At the DFT (PBEsol) level, Mg2CdHgTe4 (space group Pm, no. 6) shows a volume of 33.4 Å³ per atom.

According to DFT (PBEsol), K2BaPtO4 (space group I-4m2, no. 119) has a volume of 17.0 Å³ per atom.

According to SCAN+rVV10, CoSn2 (space group Fm-3m, no. 225) (-0.5% biaxial strain parallel to (001)) has a volume of 18.9 Å³ per atom. Measurements on unstrained CoSn2 (I4/mcm) find a volume of 18.42 Å³/atom (diffraction).

At the hybrid DFT (HSE06) level, Ni6In2N (space group Fm-3m, no. 225) shows a volume of 11.9 Å³ per atom.